Calculated properties

## LaYSe3 (#62)
HSE06 results
computed smallest direct band-gap energy Eg,dir: 1.25 eV

## Pd5Ge(130) surface (#12)
RPBE results
surface formation energy: 1.1 J/m^2

## rhombohedral BiAlO3, V(Al)^0, Al-rich
r2SCAN+rVV10 results
E_f: 11.2 eV

## CrB-type YSi (Cmcm)
r²SCAN results
volumetric mass density: 4.47 g cm⁻³
decomposition energy ΔEd (compound minus competing phases): -77 meV/atom
cohesive energy Ec: 5.29 eV atom⁻¹
electronic density of states at the Fermi level N(EF): 0.48 per eV per atom
expt.: density = 4.515 g/cm³ (X-ray)

## MgZnNiTi3O9 (P3), (0001) surface
the study of adsorption in HSE06 (starting from r2SCAN's structures) results
remark: on one of two sides that nearly tie
DFT-HSE06 adsorption energy of atomic hydrogen: 0.79 eV

## CrTa3S6 (#182)
r²SCAN results
net magnetization: 0.3 μB/atom
expt.: saturation moment per atom = 0.273 μB (2 K, M(H) magnetometry)

## ZrGe2(010) surface (#63)
r2SCAN+rVV10 results
surface formation energy: 1.6 J/m^2

## BaMg2O3 (#36)
r²SCAN results
computed band-gap energy: 4.2 eV

## Ga10Ge2O19 (#6)
r²SCAN results
net magnetization: 0.0 μB/atom

## Bi7NbSb24S48 (#8)
r2SCAN+rVV10 results
volumetric mass density: 5.06 g cm⁻³
decomposition energy ΔEd (compound minus competing phases): 42 meV/atom
cohesive energy Ec: 3.33 eV atom⁻¹
electronic density of states at the Fermi level N(EF): 0.06 per eV per atom

## Rh2Si(112) surface (#62)
r²SCAN results
WF: 4.7 eV

## Al3BN4 (#8)
r2SCAN+rVV10 results
volumetric mass density: 3.32 g cm⁻³
decomposition energy ΔEd (compound minus competing phases): 251 meV/atom
cohesive energy Ec: 5.95 eV atom⁻¹